Calculations on PdSn4 [Ccce] with PBEsol yield a formation energy per atom of -0.31 eV/atom. As measured, it has a formation enthalpy of -135 kJ/mol.

Calculations on Cd2HgS2Te [P3m1] with PBEsol yield an average volume per atom of 27.7 Å^3/atom.

With CHGNet 0.3.0+D3(BJ) (machine-learned potential), we obtain for defect chalcopyrite HgGa2Se4 [I-4] (+1.5% uniaxial strain along [001]) an average volume per atom of 25.5 Å^3/atom.

With SevenNet-l3i5 (machine-learned potential), we obtain for InAl2Sb2As [P3m1] (remark: without LO-TO splitting) a maximum zone-center phonon frequency (no LO-TO splitting) of 330 cm⁻¹.